Simulation summary

formula	space group	system	theory	remark	result	measured
(In, Cl) co-doped anatase TiO$_{2}$ (2 In_Ti + 2 Cl_O in 8 f.u.)	-	lowest-energy ordering found, mechanically free, monoclinic Cm, ideal anatase axes chosen so that a ≤ b	LDA	not checked against measurements; the anatase cell is probably only metastable	lattice constant a 3.696 Å; unit-cell edge length b 4.715 Å; length of lattice vector c 9.296 Å; V per formula unit 40.47 Å³; max. cell-angle deviation from 90° 2.2 °	-
Sn-substituted perovskite CaTiO$_{3}$ (4 Sn on Ti sites per 8 formula units)	-	P1, one SQS, σ$_{ij}$ = 0, pseudocubic frame with a ≤ b ≤ c	LDA	not checked against measurements	lattice constant a 3.825 Å; unit-cell edge length b 3.851 Å; length of lattice vector c 3.852 Å; V per formula unit 56.71 Å³; average cation–anion–cation bond angle between linked octahedra 148.6 °; max. cell-angle deviation from 90° 1.7 °	-
anatase TiO2 with 2 La for Ti and 1 O vacancy in 12 formula units	-	lowest arrangement found, stress-free, space group P1, the ideal anatase cell's axes a ≤ b	LDA	not checked against measurements; the anatase cell is partly reconstructed	lattice constant a 3.501 Å; unit-cell edge length b 3.620 Å; length of lattice vector c 11.160 Å; V per formula unit 35.03 Å³; max. cell-angle deviation from 90° 5.6 °	-
polar orthorhombic (Pca21) Hf$_{0.25}$Zr$_{0.75}$O$_{2}$	-	zero external stress, random alloy modelled by one Zr$_{24}$Hf$_{8}$O$_{64}$ SQS	r²SCAN+rVV10	-	a 5.260 Å; cell parameter b 5.050 Å; unit-cell dimension along the c axis 5.073 Å	-
layered hexagonal (held flat) GaN with Gd on 16.7% of the cation sites	-	clamped to the wurtzite phase's (0001) plane at -2% biaxial strain, one quasi-random Ga40Gd8N48 cell	r²SCAN+rVV10	not checked against measurements	a 3.224 Å; unit-cell dimension along the c axis 5.765 Å	-
zinc-blende-type AlN alloyed with Ga at a cation fraction of 83.3%	-	zero external stress, random alloy modelled by one Ga$_{40}$Al$_{8}$N$_{48}$ SQS	GGA-PBEsol	-	a 4.478 Å	-
layered hexagonal (held flat) Ga0.75Sc0.25N with Lu on 4.17% of the cation sites	-	stress-free, one quasi-random Ga34Sc12Lu2N48 cell	r²SCAN	not checked against measurements	a 3.443 Å; unit-cell dimension along the c axis 4.600 Å	-
layered hexagonal (held flat) AlN with Mg on 25% of the cation sites and Mo on 8.33% of the cation sites	-	stress-free, one quasi-random Al32Mg12Mo4N48 cell	GGA-PBEsol	not checked against measurements	a 3.393 Å; unit-cell dimension along the c axis 4.222 Å	-
Mg-doped layered hexagonal ZnO (16.7% of cation sites, layers held flat)	-	zero external stress, random alloy modelled by one Zn$_{40}$Mg$_{8}$O$_{48}$ SQS	GGA-PBEsol	not checked against measurements	a 3.427 Å; unit-cell dimension along the c axis 4.424 Å	-
Ge-alloyed polar Pca2₁ ZrO$_{2}$ with Ge on 6.25% of cation sites	-	(001) layer biaxially strained by -3%, one Zr$_{30}$Ge$_{2}$O$_{64}$ quasirandom cell, no configurational averaging	LDA	not checked against measurements	a 5.071 Å; cell parameter b 4.848 Å; unit-cell dimension along the c axis 5.127 Å	-
polar orthorhombic (Pca21) HfO2 with Al on 6.25% of the cation sites, Ti on 3.12% of the cation sites and compensating vacancies on 1.56% of the O sites	-	stress-free, one quasi-random Hf29Al2TiO63 cell	GGA-PBEsol	not checked against measurements	a 5.222 Å; cell parameter b 4.986 Å; unit-cell dimension along the c axis 5.027 Å	-
LaIr5	P6/mmm	-	r²SCAN	-	lattice constant a 5.353 Å; length of lattice vector c 4.304 Å	a = 5.385, c = 4.213 Å (diffraction)
magnesium-doped bulk ZnO in the graphite-like hexagonal phase (sheets held planar, 50% total doping on a cation basis, alternating doped and undoped sheets)	-	no external stress, supercell composition Zn$_{24}$Mg$_{24}$O$_{48}$	GGA-PBEsol	not checked against measurements	a 3.471 Å; unit-cell dimension along the c axis 4.281 Å	-
wurtzite Al$_{0.75}$Sc$_{0.25}$N containing 16.7 at.% gallium relative to total cations	-	(0001) layer biaxially strained by -1%, one Al$_{28}$Sc$_{12}$Ga$_{8}$N$_{48}$ quasirandom cell, no configurational averaging	r²SCAN+rVV10	not checked against measurements	a 3.195 Å; unit-cell dimension along the c axis 5.100 Å	-
Cu$_{2}$TiAl	No. 225	-	r²SCAN	-	lattice constant a 5.9806 Å	a = 6.024 Å
Li	Im-3m	-	RPBE	-	lattice constant a 3.480 Å	a = 3.502 Å (bcc, 293 K)